First-principles data

[MACE-MPA-0 (machine-learned potential)] MoIrSi (space group P-62m): atomic volume = 14 Å3/atom
[r2SCAN meta-GGA] Ni4In (space group Imma): atomic volume = 12 Å3/atom
[GGA-PBEsol] PbCd₄Te₅ (space group R-3m): atomic volume = 28 Å3/atom
[optB88-vdW] VHf₂Te₆ (space group C2/m): atomic volume = 31 Å3/atom
[GGA-PBEsol] LaN₂ (space group Fm-3m): atomic volume = 16 Å3/atom
[PET-OMat-S (machine-learned potential)] WO3 (space group Pbcn), +2.4% uniaxial strain along [001] (remark: doubtful): atomic volume = 15 Å3/atom [measured: unstrained WO3 (P21/c): volume = 13.22 Å³/atom (diffraction)]
[MACE-MPA-0 (machine-learned potential)] InRhNbLi (space group F-43m): atomic volume = 16 Å3/atom
[PET-OMAD-S+D3(BJ) (machine-learned potential)] 87R-SiC (space group R3m): atomic volume = 10 Å3/atom [measured: volume = 10.34 Å³/atom (diffraction)]
[SevenNet-l3i5 (machine-learned potential)] Pb₃MgS₄ (space group R-3m): atomic volume = 25 Å3/atom
[HSE06 hybrid DFT] Na₂Cd₂GeSn (space group P-6m2): atomic volume = 24 Å3/atom
[GGA-PBEsol] CoMn₃Nb₂ (space group R-3m): atomic volume = 13 Å3/atom
[AM05] SnSrS₂ (space group Amm2): atomic volume = 24 Å3/atom
[rVV10] C₂H₆Cl₂SSe (space group P2₁): atomic volume = 14 Å3/atom [measured: volume = 13.97 Å³/atom (100 K, diffraction)]
[r2SCAN+D3(BJ)] C2H6Se6 (space group P21/c), -1.5% uniaxial strain along [010]: atomic volume = 18 Å3/atom
[SevenNet-0 (machine-learned potential)] MoSiC₂ (space group P-4m2): atomic volume = 12 Å3/atom
[GGA-PBEsol] AlBN₂ (space group P3m1), (0001) biaxial strain, ε = +1.5%: atomic volume = 8 Å3/atom
[GGA-PBEsol] NiPtPdTe₆ (space group P312): atomic volume = 23 Å3/atom
[SevenNet-0 (machine-learned potential)] AlNiPdHf (space group P-6m2): atomic volume = 16 Å3/atom
[DFT-LDA] Ni₃Nb₄ (space group P6/mmm): atomic volume = 14 Å3/atom
[mBEEF] BaSr2Sc4O9 (space group R-3m): atomic volume = 14 Å3/atom
[PET-OMAD-S+D3(BJ) (machine-learned potential)] dreyerite (bismuth vanadate): atomic volume = 14 Å3/atom [measured: volume = 14.63 Å³/atom (diffraction)]
[revTPSS] SnPbSe₂ (space group P4/mmm): atomic volume = 28 Å3/atom
[r2SCAN meta-GGA] NiUBa₂O₆ (space group Fm-3m): atomic volume = 14 Å3/atom
[r2SCAN meta-GGA] AgMg₂F₅ (space group Cmcm), (001) biaxial strain, ε = +2%: atomic volume = 13 Å3/atom
[GGA-PBEsol] CdZr₄C₂As (space group P-6m2): atomic volume = 17 Å3/atom
[r2SCAN meta-GGA] KLaZrSnO6 (space group P-42c): atomic volume = 14 Å3/atom
[SevenNet-l3i5+D3(BJ) (machine-learned potential)] NaNCO (space group Cmcm), pressurized to 8 GPa (remark: doubtful: it relaxed to a cell whose proportions differ from the given one's by over 8%): atomic volume = 12 Å3/atom
[MACE-MPA-0 (machine-learned potential)] NiPdPtFe (space group Pmm2), (100) biaxial strain, ε = -2.4%: atomic volume = 13 Å3/atom
[PET-OMat-S (machine-learned potential)] Li₃Mn₂Au₄ (space group C2/m): atomic volume = 16 Å3/atom
[GGA-PBEsol] CdMg₂Se₃ (space group C2/m): atomic volume = 21 Å3/atom
[r2SCAN meta-GGA] tetragonal strontium hafnate (space group I4/mcm), +0.75% axial strain in the [110] direction: atomic volume = 14 Å3/atom
[r2SCAN+D3(BJ)-ATM] Cu₃Pd₅ (space group C2/m): atomic volume = 14 Å3/atom